Ga3MgBa (space group I-4m2, no. 119) by PBEsol -> DOS within ~0.2 eV of EF 0.356 states/eV per atom, VRH shear modulus G 33.08 GPa, E_Hill 80.59 GPa, elastic stiffness coefficient c11 77.39 GPa, elastic stiffness coefficient c12 33.85 GPa, elastic stiffness coefficient c13 32.12 GPa
ScAgOSe (space group P4/nmm) by HSE06 -> calculated density 6.179 g cm⁻³, avg. NN distance rNN 2.424 Å, a-axis length 3.786 Å, unit cell dimension c 9.291 Å, mean distance between the scandium site and the 4 closest atoms 2.120 Å
Zn3Zr2Ti (space group P4/mmm, no. 123) by r²SCAN -> DOS within ~0.4 eV of EF 0.539 states/eV per atom
Cd3ZnTe4 (space group Pmm2, no. 25) by PET-MAD-S 1.6 (machine-learned potential) -> average volume per atom 33 Å^3/atom
Ta3Co (space group P4/mmm) by HSE06 -> elastic stiffness coefficient c13 163.4 GPa, elastic stiffness coefficient c33 303.4 GPa, elastic stiffness coefficient c44 62.28 GPa, Poisson's ratio (Voigt–Reuss–Hill average) 0.377, longitudinal sound velocity vl (polycrystalline) 4.389 km s⁻¹, polycrystalline transverse sound velocity 1.952 km s⁻¹
H6S2IBr (space group R3m, no. 160) by r2SCAN+D3(BJ) (remark: doubtful: it relaxed to a cell whose proportions differ from the given one's by over 8%) -> hole conductivity effective mass (directional harmonic mean) 0.939 m_e, highest phonon frequency at q = 0 for the cell used in the calculation 2228 cm^-1, ΔH_mix relative to H3SBr (R3m) and H3SI (R3m) 3.203 meV atom⁻¹
LiHfPtIn (space group F-43m) by r²SCAN -> calculated density 12.19 g cm⁻³, avg. NN distance rNN 2.798 Å, a-axis length 6.462 Å, mean distance between the indium site and the 8 closest atoms 2.798 Å
VWS3Te (space group P3m1, no. 156) by HSE06+D3(BJ) -> incompressibility 68 GPa
Ru2TaMg (space group P4/mmm, no. 123) by HSE06 -> calculated VBM–CBM gap 0.0 eV
In2Ir3CoZr2 (space group C222, no. 21), biaxially strained by +2% in the (010) plane by mBEEF -> DOS within ~0.2 eV of EF 0.374 states/eV per atom
NiCoHfSi3 (space group R3m, no. 160), at p = 6 GPa by PBEsol -> DOS within ~0.2 eV of EF 0.349 states/eV per atom
Ti2ZrO (space group Cmmm, no. 65) by HSE06 -> formation energy from the elements -1.5 eV/atom
zinc aluminate spinel (space group Fd-3m, no. 227), -2.25% [111] uniaxial strain, lateral dimensions fixed by r²SCAN -> avg. NN distance rNN 1.901 Å, minimum first-shell coordination distance d_min of Zn 1.920 Å, longest Zn–neighbour distance in the first coordination sphere 1.933 Å
NaK3CsH5 (space group Cm, no. 8) by PET-MAD-S 1.6 (machine-learned potential) (remark: doubtful: the cell and its end members may not have kept one structure) -> ΔH_mix relative to CsK4H5 (C2/m) and CsNa4H5 (C2/m) 15.68 meV atom⁻¹
Ag3LiO2 (space group Pn-3m, no. 224) by MS-PBEl (remark: doubtful: the cell and its end members may not have kept one structure) -> ΔH_mix relative to Li2O (Fm-3m) and Ag2O (Fm-3m) 120.4 meV atom⁻¹
TiSiTe (space group P4/nmm, no. 129) by vdW-DF3-opt2 (remark: doubtful: it relaxed to a cell whose proportions differ from the given one's by over 8%) -> average volume per atom 20 Å^3/atom
AgPtY2 (space group Fm-3m, no. 225) by LDA -> lowest zone-center optical phonon frequency (negative if imaginary) 54.06 cm^-1
ZrSn3Se8 (space group P2/m) by r2SCAN+D3(BJ) (remark: without LO-TO splitting) -> highest Γ-point phonon frequency 261 cm^-1
CdLiKSe2 (space group P3m1, no. 156) by PBEsol -> elastic stiffness coefficient c13 17.34 GPa, elastic stiffness coefficient c33 47.26 GPa, elastic stiffness coefficient c44 17.78 GPa, Poisson's ratio (Voigt–Reuss–Hill average) 0.263, longitudinal sound velocity vl (polycrystalline) 3.609 km s⁻¹, polycrystalline transverse sound velocity 2.045 km s⁻¹
InAgSr (space group Imm2, no. 44) by r²SCAN -> a-axis length 4.976 Å, length of lattice vector b 7.995 Å, unit cell dimension c 8.311 Å, calculated density 6.234 g cm⁻³, avg. NN distance rNN 3.043 Å, minimum first-shell coordination distance d_min of Ag 2.866 Å; vs observed: a = 4.959, b = 7.947, c = 8.519 Å (X-ray diffraction, on the paper's own axes)
LiScCaS3 (space group C2/m, no. 12) by DD-r2SCANH+SOC -> calculated VBM–CBM gap 2.7 eV
Pb3CdSSe3 (space group R3m) by HSE06 (remark: doubtful: it includes the strain energy of another functional's geometry) -> formation energy from the elements -0.6 eV/atom
NBrCl (space group P-1), +2.4% biaxial strain in the (100) plane, other dimensions held by rVV10 -> strain energy Es 2.021 meV atom⁻¹, mean in-plane normal stress in the tension-positive convention 0.461 GPa
In2Sb (space group P63/mmc, no. 194) by SevenNet-l3i5 (machine-learned potential) -> formation energy from the elements 0.0 eV/atom
Mg7CdS5Se3 (space group P3m1, no. 156) by r2SCAN+D3(BJ)-ATM -> calculated smallest direct gap 2.852 eV
Sn4STe3 (space group R-3m, no. 166), uniaxial [11-20] strain of -1% by PBEsol -> average volume per atom 29 Å^3/atom
BiMg2SbO6 (space group R-3, no. 148) by r2SCAN+rVV10 -> average volume per atom 13 Å^3/atom
AlGaInSb3 (space group C2221, no. 20) by GW (G₀W₀@r2SCAN) -> calculated VBM–CBM gap 1.1 eV
Pt3AlTa (space group Cmcm, no. 63), using the TaAlRu3 cell parameters by SevenNet-0 (machine-learned potential) (remark: without LO-TO splitting) -> highest Γ-point phonon frequency 312 cm^-1
Cd3MgSe4 (space group P-43m, no. 215) by PBEsol -> average volume per atom 28 Å^3/atom
Cs2PbClBr5 (space group I4mm) by TASK -> electron band mass 0.58 m_e
W8AlB3 (space group P422) by PBEsol -> incompressibility 316 GPa